formula & space group & system & theory & remark & maximum zone-center phonon frequency (no LO-TO splitting) [1/cm] & experiment \\
\hline
LuOH & F-43m & - & PBEsol+D3(BJ) & without LO-TO splitting & 1136 & - \\
dry ice (CO2) & - & pressurized to 2 GPa & DFT (LDA) & without LO-TO splitting & 2425 & CO2 (alpha-CO2 (cubic), Pa-3): highest zone-centre phonon 2344 cm⁻¹ (film, 65 K, infrared transmission spectroscopy) \\
Sn2SrTe3 & Immm & - & PET-OMat-S (machine-learned potential) & without LO-TO splitting & 142 & - \\
NiInSb & F-43m & - & DFT-PBEsol & without LO-TO splitting & 163 & - \\